Crystal  Symmetry  Case  Functional  Computed band gap [eV]  experimental value
WSSe  P3̄m1  two-dimensional structure, 1 layer  GGA-PBE  1.79  WSSe (P3m1): optical gap = 1.89 eV (film, 1 layer, 4 K, reflectance contrast and photoluminescence)
SnGeS₂  P2₁/m  two-dimensional structure, 2 layers  HSE06@PBE  1.21  -
AsI₃  R3̄  -  PBE+D3(BJ)  1.98  band gap = 2.54 eV (single crystal, linear extrapolation to 0 K)
NbSeTe  P3̄m1  -  r²SCAN  0.00  -